## Li2InGaSe2Te2 in C2
r²SCAN results
electron effective mass: 0.26 m0

## ordered RuCuZn1.5Cd0.5 in Fmmm, (001) plane strained biaxially by -1%
r²SCAN results
lattice constant a: 6.711 Å
b: 7.824 Å
c: 8.264 Å
density: 9.764 g/cc
⟨dNN⟩: 2.577 Å
d_min(Zn–first shell): 2.577 Å

## La4SnSe3 in I4/mmm, +0.8% uniaxial strain along [100]
SG4 results
calculated band gap Eg: 0.0 eV

## In2Bi in P63/mmc
HSE results
average DOS within approximately ±0.2 eV of the Fermi level: 0.390 states/eV per atom

## Ru2Ni in I4/mmm, keeping the Ru2Pt lattice
HSE03+SOC results
calculated band gap Eg: 0.0 eV

## NiCo in Fddd
r²SCAN results
net magnetic moment μ: 1.3 μ_B/atom
measured: Co0.5Ni0.5 (alloy, fcc, Fm-3m): saturation moment per atom = 1.173 μB (298 K)

## PtAl4Sn in P4/mmm
HSE results
ΔEf: -0.5 eV atom⁻¹

## Rb2In2PbSn in P4mm
MS-PBEl results
average volume per atom: 38 Å3/atom

## cyanogen in Pbca, under 4 GPa
r2SCAN+D3(BJ) results
remark: without LO-TO splitting
highest phonon wavenumber at q = 0 (without LO–TO splitting): 2418 1/cm
measured: C2N2 (Pbca) at ambient pressure: highest zone-centre phonon = 2340 cm⁻¹ (20 K, Raman spectroscopy)

## TiCu3In2 in P4/mmm
GGA-PBEsol results
average volume per atom: 15 Å3/atom

## MnPd5 in P-62m
HSEsol results
remark: not the ground state
calculated band gap Eg: 0.0 eV

## MgYAu4 in F-43m
PET-OMat-S (machine-learned potential) results
average volume per atom: 20 Å3/atom

## Cu3Ni in Pmm2
MS-PBEl results
ΔEf: 0.0 eV atom⁻¹

## NaLi2Fe3O6 in C2/m
HSE results
net magnetic moment μ: 1.2 μ_B/atom

## CrFe2ScN in P4/mmm
HSE results
remark: doubtful
average volume per atom: 13 Å3/atom

## PbZn2HgS4 in I-42m
r²SCAN results
ΔEf: -0.6 eV atom⁻¹

## Nb2RhSi2 in P4/mbm
optB88-vdW results
ΔEf: -0.6 eV atom⁻¹

## Na2HgGeSSe3 in Cm
HSE results
ΔEf: -0.7 eV atom⁻¹

## BaFe2SbAs in I4mm, keeping the BaMn2SbAs lattice
HSE results
remark: doubtful: it relaxed to a cell whose proportions differ from the given one's by over 8%
net magnetic moment μ: 1.5 μ_B/atom

## Ba3Sc4O9 in R-3m
SevenNet-l3i5 (machine-learned potential) results
bulk modulus: 118 GPa

## Ca4SnP in P4/mmm
LDA results
ΔEf: -0.8 eV atom⁻¹

## Ti4GeC2S in P-6m2
rev-vdW-DF2 results
ΔEf: -1.2 eV atom⁻¹

## zinc-blende beryllium sulfide in F-43m, (001) plane strained biaxially by -3%
GGA-PBEsol results
average volume per atom: 14 Å3/atom

## Nb3In in Pm-3n, +0.5% biaxial strain in the (110) plane
LDA results
average DOS within approximately ±0.2 eV of the Fermi level: 1.512 states/eV per atom
average of the two in-plane principal stresses (tension taken as positive): 0.162 GPa